DFT results

Experiment gives IrV (Cmmm) a = 5.791, b = 6.756, c = 2.796 Å (diffraction, on the paper's own axes). PBE0 gives alpha-IrV [No. 65] a lattice constant a of 5.724 Å, a lattice constant b of 6.730 Å and a lattice constant c of 2.821 Å.

In the lab, CsGeI3 (R3m) shows a band gap of 1.74 eV (300 K, band-edge photoluminescence peak). MS2 predicts that CsGeI3 [R3m] has a calculated band gap of 0.74 eV.

Experiment gives YVO4 (I41/amd) a = 7.133, c = 6.291 Å (zircon, single crystal). vdW-DF3-opt2 predicts that tetragonal yttrium vanadate (YVO₄) [No. 141] has a lattice constant a of 7.130 Å and a lattice constant c of 6.284 Å.

AM05 predicts that KAl3(SO4)2(OH)6 [R-3m] has an elastic constant C33 of 59.2 GPa, an elastic constant C44 of 35.8 GPa and an elastic constant C66 of 66.0 GPa.